First-principles data

## tetragonal Pt<sub>2</sub>YSi<sub>2</sub> [P4/nmm, tetragonal]
PET-MAD-S 1.6 (machine-learned potential) results
E<sub>f</sub>: -1.16 eV per atom

## (11-20) rhombohedral In<sub>2</sub>CS surface [R3m, rhombohedral], thickness t = 3.8 Å
PBE results
E<sub>vac</sub> − E<sub>CBM</sub>: 4.17 eV

## (1 0 0) monoclinic Si<sub>5</sub>C<sub>3</sub>Ge<sub>2</sub> surface [C2, monoclinic], thickness t = 15.3 Å
PBEsol results
remark: doubtful: the cells may differ in a second way, such as a distortion that only some of them made, so their differences needn't come from the stated change
γ<sub>surf</sub>: 1.77 J m-2

## rhombohedral OsNbLi<sub>2</sub>O<sub>6</sub> [R-3, rhombohedral], niobium-site bismuth (Bi<sub>Nb</sub>), on 1 of 4 sublattice sites
PBEsol results
N(E) within ~0.4 eV of E<sub>F</sub>: 0.457 states/eV per atom
spin polarization near the Fermi level: 6.51 %

## trigonal Ba<sub>3</sub>Si<sub>6</sub>N<sub>4</sub>O<sub>9</sub> [P3, trigonal]
PBEsol results
cell parameter a: 7.266 Å
unit cell dimension c: 6.779 Å

## triclinic TeSe<sub>2</sub> [P1, triclinic]
PW91 results
remark: doubtful: it includes the strain energy of another functional's geometry
ΔE<sub>mix</sub> vs. P3121 Te and P3121 Se: -11.75 meV per atom

## (11-20) hexagonal Li<sub>3</sub>As surface [P6/mmm, hexagonal], thickness t = 6.8 Å
PBE+D3(BJ) results
E<sub>vac</sub> − E<sub>CBM</sub>: 3.20 eV

## MgZnO2 [R-3m], (11-20) surface, 7.5 Å film
PBE0@PBE results
E<sub>vac</sub> − E<sub>CBM</sub>: 3.15 eV

## SnSiC2 [P3m1], neutral C vacancy (site 4 of 6), 36-atom cell
PBE+D3(BJ) results
remark: doubtful
total magnetic moment per cell: 0.115 Bohr magnetons
maximum local spin moment: 0.010 Bohr magnetons

## rhombohedral MoSeTe [R3m, rhombohedral], nanosheet, number of layers: 2
PBE+D3(BJ) results
cleaving energy: 0.64 J m-2

## PdSe2 [Pa-3], (100) surface, 6.2 Å film
PET-OMat-S (machine-learned potential) results
γ<sub>surf</sub>: 0.19 J m-2

## Li2AuNiO4 [I-4m2], (100) surface, 8.6 Å film
r2SCAN results
remark: doubtful: it includes the strain energy of another functional's geometry
γ<sub>surf</sub>: 0.33 J m-2

## tetragonal TiZrSr<sub>2</sub>O<sub>6</sub> [I4/m, tetragonal], oxygen-site nitrogen (N<sub>O</sub>) (6-fold site), with 16.7% nitrogen
HSE06 results
calculated widest DOS gap near the Fermi level E<sub>F</sub>: 0.730 eV
total magnetic moment per cell: 1 Bohr magnetons
maximum local spin moment: 0.619 Bohr magnetons

## monoclinic Mo<sub>3</sub>SSe<sub>3</sub>Te<sub>2</sub> [Cm, monoclinic]
PBE+D3(BJ) results
volume per atom: 21.1 Å^3/atom

## monoclinic Zn<sub>2</sub>MgO<sub>3</sub> [Cm, monoclinic]
HSE06@PBE results
calculated band-gap energy: 3.39 eV
observed: Zn2MgO3 (alloy, P63mc): band gap = 3.99 eV (film, optical transmission)

## LiC6 [P6/mmm], (10-10) surface, 3.7 Å film
r2SCAN results
WF: 6.43 eV